Comparing methods with experiment: highest zone-center phonon (calculated without LO-TO splitting)

HgBr (I4/mmm)
- calculated, LDA: 212 cm⁻¹
- calculated, rev-vdW-DF2: 198.5 cm⁻¹
- calculated, r2SCAN+D3(BJ): 209.9 cm⁻¹
- calculated, r2SCAN+rVV10: 209 cm⁻¹
- calculated, PET-OMAD-S+D3(BJ) (machine-learned potential): 208.7 cm⁻¹
- experiment: 221 cm⁻¹ (tetragonal, Raman spectroscopy)
- experiment: 220 cm⁻¹ (Raman and infrared spectroscopy)

spinel ZnMn2O4
- calculated, GGA-PBE: 637 cm⁻¹
- calculated, LDA: 700 cm⁻¹
- calculated, GGA-PBEsol: 655 cm⁻¹
- calculated, r²SCAN: 675 cm⁻¹
- calculated, B3LYP: 679 cm⁻¹
- calculated, SCAN: 675 cm⁻¹
- calculated, PBE0: 696 cm⁻¹
- calculated, HSE06: 694 cm⁻¹
- experiment: 679 cm⁻¹ (tetragonal spinel, ceramic, 300 K, micro-Raman scattering)

Ce2O3 (P-3m1)
- calculated, r2SCAN+U: 434 cm⁻¹
- experiment: 409 cm⁻¹ (powder, Raman spectroscopy)

orthorhombic BaTiO3
- calculated, r2SCAN+D3(BJ)-ATM: 538.5 cm⁻¹
- calculated, SevenNet-l3i5 (machine-learned potential): 553 cm⁻¹
- calculated, r2SCANh: 557 cm⁻¹
- calculated, GGA-PBEsol: 519.8 cm⁻¹
- calculated, PET-OMat-S (machine-learned potential): 556.9 cm⁻¹
- calculated, GGA-PBE: 550.8 cm⁻¹
- calculated, revPBE: 575.1 cm⁻¹
- calculated, r²SCAN: 545 cm⁻¹
- experiment: 532 cm⁻¹ (Raman scattering)